Experimentally, Bi4Ti3O12 (Fmmm) has a volume of 12.97 Å³/atom (diffraction). r²SCAN gives Bi4Ti3O12 (Pc, monoclinic) a volume of 13 Å³/atom. optB86b-vdW predicts that NbWO4F2 (P4/mmm, tetragonal) has an energy of formation of -2.6 eV/atom. r2SCAN+rVV10 predicts that YAsO3 (P21/c, monoclinic) has a calculated band gap of 3.9 eV. r²SCAN predicts that SrMg(TeO3)2 (P21/c) has a lattice thermal conductivity along a at 300 K by the Boltzmann equation in r2SCAN of 1.01 W/(m K), a lattice thermal conductivity along b at 300 K by the Boltzmann equation in r2SCAN of 0.98 W/(m K), a lattice thermal conductivity along c at 300 K by the Boltzmann equation in r2SCAN of 1.53 W/(m K), a free path beyond which half of the heat is carried at 300 K by the Boltzmann equation in r2SCAN of 6.8 nm, a mean lattice thermal conductivity with one isotope of each element at 300 K by the Boltzmann equation in r2SCAN of 1.18 W/(m K) and a share of the heat-carrying phonons' scattering that is by four-phonon collisions at 300 K by the Boltzmann equation in r2SCAN of 14.0 %. derived from AMSET without the carriers' screening of phonons (r2SCAN's bands fitted to HSE06's, with spin-orbit coupling), and from the phonons' Boltzmann equation (r2SCAN) predicts that Ba2ZnN2 (I4/mmm, tetragonal) (temperature: 300) has a peak figure of merit with holes at 600 K for the lattice scaled from 300 K of 0.3. r²SCAN predicts that CaRuSi3 (I4mm, tetragonal) has a volume of 17 Å³/atom. r²SCAN predicts that Hf2O (P-31m, trigonal) has a net moment of 0.0 μB/atom. r²SCAN predicts that LiSrAlSb2 (P2/m, monoclinic) has a density of 4.32 g/cm³, an energy above competing phases of -16 meV/atom and a cohesive energy of 3.22 eV/atom.